Simulation summary

compound	space group	system	method	result	lab value
CrB-type vanadium monoboride	-	-	DFT (PBEsol)	average volume per atom 8.9 Å^3/atom	volume 9.16 Å³/atom (295 K, diffraction)
CuAu-type NbIr	-	-	r2SCAN meta-GGA	bulk elastic modulus 274 GPa	bulk modulus 301 GPa (CuAu type)
Nb4Ru2CN	P-3m1	-	PET-MAD-S 1.6 (machine-learned potential)	C44 25.22 GPa; Hill-averaged Poisson ratio 0.377; longitudinal wave velocity of the polycrystalline aggregate 5.884 km s⁻¹; isotropic aggregate VS 2.611 km s⁻¹; θD^el 366.1 K	-
CaC2	I4/mmm	+0.8% biaxial strain in the (100) plane	DFT (PBEsol)	average volume per atom 15.6 Å^3/atom	unstrained CaC2 (P-1): volume 16.32 Å³/atom (diffraction)